formula, space group, system, experimental value, functional, remark, result
Nb5S, Amm2, -, -, PBE, -, average volume per atom 17.4 Å^3/atom
Cd2Nb2O7, Ima2, -, -, r2SCAN, -, calculated Eg^dir 3.00 eV
PSCl, P21/c, -, -, HSE06+D3, -, calculated Eg^dir 3.53 eV; density 2.24 g/cm^3; energy above the lowest-energy combination of other phases 42 meV/atom
Zr6MoTe2, P-62m, "wavelength: 633, thickness: 10", -, "PBEsol, from the optical spectrum", -, Drude plasma frequency 3.11 eV
KCl2F, P-6m2, -, -, HSE06, -, calculated Eg^dir 4.33 eV; density 1.80 g/cm^3; energy above the lowest-energy combination of other phases 22 meV/atom
Y6B7F6, C2/m, -, -, r2SCAN+rVV10, -, E_f -2.09 eV per atom
NaLiMg2F6, R3, -, -, PBEsol, -, E_f -3.24 eV per atom
DyMg5CuAg3, R3m, -, -, PBEsol, -, "direction-averaged CLTE (PBEsol, full QHA, T = 300 K) 25.6 ×10⁻⁶ K⁻¹; magnitude ratio of negative to positive mode contributions to the CTE at 300 K (PBEsol) 0.0 %; PBEsol thermal expansion mismatch with 21 × 10⁻⁶/K (average linear coefficient at 300 K) 0.9 ×10⁻⁶ K⁻¹"
PaIr2BeSi, I4mm, -, -, r2SCAN, -, net magnetic moment μ 0.11 μB/atom
TlLuS2, R-3m, -, -, r2SCAN, -, net magnetic moment μ 0.00 μB/atom
Ra2YSbO6, Fm-3m, -, -, "r2SCAN, of the electrons alone, at long wavelengths", -, linear birefringence 0.000; refraction index 2.010
PdTl2, I4/mcm, -, -, r2SCAN, -, density 12.66 g/cm^3; energy above the lowest-energy combination of other phases 3 meV/atom; atomisation energy per atom 2.92 eV per atom; density of states at the Fermi energy 0.40 per eV per atom
Li4ZnTeO6, C2, -, -, r2SCAN, -, E_f -1.87 eV per atom
Ba2NiZrO6, Fm-3m, -, -, r2SCAN, -, density 6.69 g/cm^3; energy above the lowest-energy combination of other phases 109 meV/atom; atomisation energy per atom 5.81 eV per atom
Y2Zr3O9, P1, -, -, r2SCAN, -, average volume per atom 12.5 Å^3/atom
GePS, C2, -, -, HSE06, -, calculated energy gap 2.72 eV
LiBaVO4, I-4, -, -, r2SCAN, without LO-TO splitting, maximum zone-center phonon frequency (no LO-TO splitting) 855 cm⁻¹
CuAuH2Se2, P2/c, -, -, r2SCAN+D4, -, εs 7.7
fcc NbH2, -, -, -, PBEsol, -, 300 K nanowire resistivity for a square cross section 8 nm on a side 22.6 uOhm cm; density × phonon-limited electrical resistivity at 300 K 76.4 μΩ cm g/cm³
B19 TiPt, -, -, TiPt (Pm-3m): volume = 16.26 Å³/atom (diffraction), r2SCAN, -, average volume per atom 15.5 Å^3/atom
PdP2, C2/c, -, "density = 5.631 g/cm³ (NiP2 type, calculated from the unit cell)", r2SCAN, -, density 5.52 g/cm^3; energy above the lowest-energy combination of other phases -166 meV/atom; atomisation energy per atom 4.12 eV per atom
Sc2N, P-3m1, -, -, r2SCAN, -, max. atomic moment 0.19 μ_B; saturation magnetic polarisation Js 0.00 T; magnitude of the spin polarization at the Fermi level 0.0 %; ferromagnetic stabilization energy relative to the lowest competing magnetic order -32 meV per magnetic atom
Li3YBr6, C2/m, -, -, r2SCAN+rVV10, -, average volume per atom 25.5 Å^3/atom
RbBi2F7, Cmcm, -, -, HSE06, -, calculated Eg^dir 6.71 eV; calculated SOC-corrected band gap 5.71 eV